Computed values

formula & space group & case & theory & remark & result & measured \\
\hline
cubic perovskite LiBaF3 & - & +1.5% shear deformation between [110] and [001] & MS2 & - & strain energy -0.267 meV atom⁻¹; shear stress σ_s 0.775 GPa & - \\
triclinic Hf3ZrO8 & P1, No. 1 & at the lattice parameters of ZrTi3O8 & B3LYP & - & calculated minimum direct band gap 6.334 eV & - \\
monoclinic Ga3AlO6 & Cm, No. 8 & +2.25% shear deformation between [100] and [010] & DFT-PBEsol & - & calculated minimum direct band gap 2.673 eV & Al0.5Ga1.5O3 (alloy, monoclinic beta, C2/m): band gap = 5.15 eV (film, XPS energy loss onset) \\
orthorhombic Pd2InAl3 & Fmm2, No. 42 & +2% (100) biaxial strain & DFT-PBEsol & doubtful & strain energy 6.871 meV atom⁻¹ & - \\
wurtzite CdS & P63mc & - & DFT-PBEsol & - & calculated E_gap 0.97 eV & band gap = 2.4 eV (295 K) \\
tetragonal GeSi5 & I-4m2, No. 119 & - & DFT-PBEsol & without LO-TO splitting & top zone-centre optical mode 495 cm-1 & - \\
Ni2PAs & C2/m & - & DFT-PBEsol & - & mean atomic volume 13.0 Å3/atom & - \\
hexagonal Laves phase NbFe2 & - & - & DFT-PBE & - & cell length a 4.811 Å; unit cell dimension c 7.835 Å; mass density 8.651 g/cm3; mean nearest-neighbour (NN) spacing 2.528 Å & a = 4.831, c = 7.882 Å (C14, 298 K) \\
GaAlPSb & I212121 & +5.4% shear strain between [100] and [001] & PBE0@PBE & - & calculated minimum direct band gap 1.506 eV & - \\
monoclinic ZrTi5N4O6 & Cm, No. 8 & -1% (001) biaxial strain & PBEsol+U & - & calculated minimum direct band gap 2.195 eV & - \\
calomel (HgCl) & - & - & r²SCAN+D3(BJ) & - & unit cell dimension c 11.04 Å; mass density 7.192 g/cm3; mean nearest-neighbour (NN) spacing 2.458 Å; minimum Hg–neighbor distance d_min 2.458 Å & a = 4.47, c = 10.88 Å, density = 7.19 g/cm³ (tetragonal, 298 K, X-ray density) \\
Mo2SeTe3 & P3m1 & +0.8% uniaxial strain along [0001] & rev-vdW-DF2 & - & mean atomic volume 24.2 Å3/atom & - \\
Zn5HgSe5Te & P3m1 & - & DFT-PBEsol & - & mass density 5.960 g/cm3; mean nearest-neighbour (NN) spacing 2.475 Å; cell length a 4.084 Å; unit cell dimension c 20.25 Å; average distance from the Zn site to its 4 nearest neighbors 2.493 Å & - \\
tetragonal BaSrHf2O6 & P4/mmm, No. 123 & ordered P4/mmm structure with 67% unlike-atom pairs & DFT-PBE & - & mean atomic volume 14.5 Å3/atom & - \\
tetragonal Sn2CoZnS4 & P4/mmm, No. 123 & at the lattice parameters of Pb2CoZnS4 & optB86b-vdW & doubtful & maximum atom-resolved spin moment 1.383 Bohr magnetons & - \\
monoclinic OsSbS & P2_1/c, No. 14 & ε_[100] = +4.5%, uniaxial & DFT (LDA) & doubtful & directionally averaged hole effective mass (harmonic mean) 0.588 m₀ & - \\